DFT results

When Cd4S3Te (Cm) (at 4 GPa) is calculated with DFT (PBE), the volume per atom is 26.4 Å3/atom.
We ran LAK on TaNbN<sub>2</sub> (P2/m) (at 12 GPa) and found that its DOS near E<sub>F</sub> (about ±0.4 eV) is 0.365 states/eV per atom.
When WSSe (P-6m2) is calculated with GW (G₀W₀@PBEsol), the calculated lowest direct band-gap energy E<sub>dir</sub> is 1.452 eV. As measured, WSSe (alloy, P63/mmc) has an optical gap of 1.77 eV (1 layer, micro-photoluminescence peak).
When a sheet of HfBiCl (+3% biaxial strain in its plane) is calculated with PET-OMat-S (machine-learned potential), the softest optical mode frequency at q = 0 (negative if unstable) is 13.52 cm⁻¹.
We ran MACE-MPA-0 (machine-learned potential) on SnSi<sub>2</sub>O<sub>6</sub> (C2) (-1% uniaxial strain along [001]) and found that its strain-induced change in total energy is 0.314 meV atom⁻¹ and its uniaxial stress (tension positive) is -0.668 GPa.
We ran MEAM (force field) on aluminum (Fm-3m) (-2.4% biaxial strain in the (110) plane) and found that its volume per atom is 16.2 Å3/atom. Measurements on unstrained Al (Fm-3m) find a volume of 16.41 Å³/atom (diffraction).
We ran AM05 on boron subphosphide (R-3m) (at 6 GPa) and found that its softest optical mode frequency at q = 0 (negative if unstable) is 324.7 cm⁻¹.
We ran DFT (PBE) on B1 zirconium nitride and found that its density is 7.255 g/cm³ and its a-axis length is 4.584 Å. As measured, it has a density of 7.3 g/cm³ (rocksalt, X-ray density) and a = 4.56 Å (NaCl type).
When CsRbCu<sub>2</sub>Hf<sub>2</sub>N<sub>4</sub> (I-42m) is calculated with DFT (PBE) (remark: doubtful: the gap is so narrow that the bands may be inverted), the directionally averaged hole effective mass (harmonic mean) is 1.513 m_0.
When SnSiO<sub>4</sub> (P-42<sub>1</sub>m) is calculated with SevenNet-0 (machine-learned potential), the volume per atom is 10.2 Å3/atom.
When Hf<sub>3</sub>TiS<sub>8</sub> (P2/m) is calculated with WC (remark: doubtful: it includes the strain energy of another functional's geometry), the ΔE<sub>f</sub> is -1.65 eV atom⁻¹.
When MnNiZn<sub>2</sub> (P4/mmm) is calculated with DFT (LDA), the a-axis length is 2.637 Å, the lattice parameter c is 6.628 Å, the density is 8.805 g/cm³ and the mean nearest-neighbour distance is 2.469 Å.
When EuZn<sub>2</sub>PAs (P3m1) is calculated with SevenNet-0 (machine-learned potential), the bulk modulus B<sub>0</sub> is 60 GPa.
When Al<sub>4</sub>P<sub>2</sub>AsBi (Pmm2) (at 1.5 GPa) is calculated with DFT (LDA), the volume per atom is 22.4 Å3/atom.
We ran MACE-MPA-0 (machine-learned potential) on Li<sub>3</sub>Hg (Fm-3m) (-0.8% biaxial strain in the (110) plane) and found that its volume per atom is 17.4 Å3/atom. In experiments on unstrained Li3Hg (Fm-3m), the volume is 17.65 Å³/atom (diffraction).
When niobium arsenide (I4<sub>1</sub>md) is calculated with DFT (LDA), the VRH shear modulus G is 95.05 GPa, the VRH Young's modulus is 243.6 GPa, the elastic tensor component C<sub>11</sub> is 304.3 GPa, the elastic tensor component C<sub>12</sub> is 164.6 GPa, the elastic tensor component C<sub>13</sub> is 124.2 GPa and the elastic tensor component C<sub>33</sub> is 252.7 GPa.